Calculations on Nb$_2$TaTiN$_4$ in P3m1, #156 with PET-MAD-S 1.6 (machine-learned potential) (remark: without LO-TO splitting) yield an ω$_{max}$(Γ) of 687 cm⁻¹. Calculations on ZrMo3N4 in P-3m1 with SevenNet-0 (machine-learned potential) (remark: without LO-TO splitting) yield an ω$_{max}$(Γ) of 672 cm⁻¹. With PET-OMAD-S (machine-learned potential), we obtain for ordered Hg$_{0.5}$Zn$_{0.5}$Te in R3m, #160 (biaxially strained by +3% in the (0001) plane) (remark: without LO-TO splitting) an ω$_{max}$(Γ) of 173 cm⁻¹. With DFT-r2SCAN, we obtain for PbSi$_7$C$_8$ in P3m1, #156 (pressurized to 10 GPa) (remark: without LO-TO splitting) an ω$_{max}$(Γ) of 1003 cm⁻¹. Calculations on rock salt thallium bromide (+2.4% [001] uniaxial strain, lateral dimensions fixed) with DFT-PBE (remark: without LO-TO splitting) yield an ω$_{max}$(Γ) of 45 cm⁻¹. As measured, unstrained TlBr (Pm-3m) has a zone-centre TO phonon of 43 cm⁻¹ (table mostly at 300 K). With WC, we obtain for LiHgSnSb2 in P-4m2 (remark: without LO-TO splitting) an ω$_{max}$(Γ) of 263 cm⁻¹. Calculations on boron nitride in F$\bar{4}$3m, #216 (pressurized to 4.5 GPa) with DFT-r2SCAN (remark: without LO-TO splitting) yield an ω$_{max}$(Γ) of 1058 cm⁻¹. Measurements on BN (zinc blende, F-43m) at ambient pressure find a highest zone-centre phonon of 1055 cm⁻¹ (UV Raman). Calculations on a 2D sheet of arsenic trisulfide with DFT-PBEsol (remark: without LO-TO splitting) yield an ω$_{max}$(Γ) of 384 cm⁻¹. Calculations on TaSiC$_2$ in P$\bar{4}$m2, #115 with PET-OMat-S (machine-learned potential) (remark: without LO-TO splitting) yield an ω$_{max}$(Γ) of 712 cm⁻¹. With PET-MAD-S 1.6 (machine-learned potential), we obtain for Y2PF3 in Cmmm (at 4 GPa) (remark: without LO-TO splitting) an ω$_{max}$(Γ) of 551 cm⁻¹. With DFT (LDA), we obtain for RuNi in P4/mmm, #123 (remark: without LO-TO splitting) an ω$_{max}$(Γ) of 249 cm⁻¹. Calculations on SnSb$_2$S$_2$Te$_2$ in I$\bar{4}$m2, #119 with MACE-MPA-0 (machine-learned potential) (remark: without LO-TO splitting) yield an ω$_{max}$(Γ) of 221 cm⁻¹.